Calculated properties

LiAgNb2N3F3 [C2, No. 5] by SevenNet-0 (machine-learned potential) -> highest zone-centre vibration of the computed cell 963.6 cm⁻¹
sodium tantalum niobium oxide Na2TaNbO6 [R-3, No. 148], (11-20) slab, 8.2 Å film by GGA-PBEsol -> electron affinity 3.97 eV
dimanganese antimonide [P4/nmm, No. 129] by GGA-PBEsol (remark: not the ground state) -> net moment 1.57 μB/atom; vs expt.: net moment = 0.58 μB/atom (roughly, on a bulk sample)
intermetallic HgIn [R-3m, No. 166], neutral O in an interstitial position, 32-atom cell by LDA -> density of states within about 0.4 eV of the Fermi level 0.396 states/eV per atom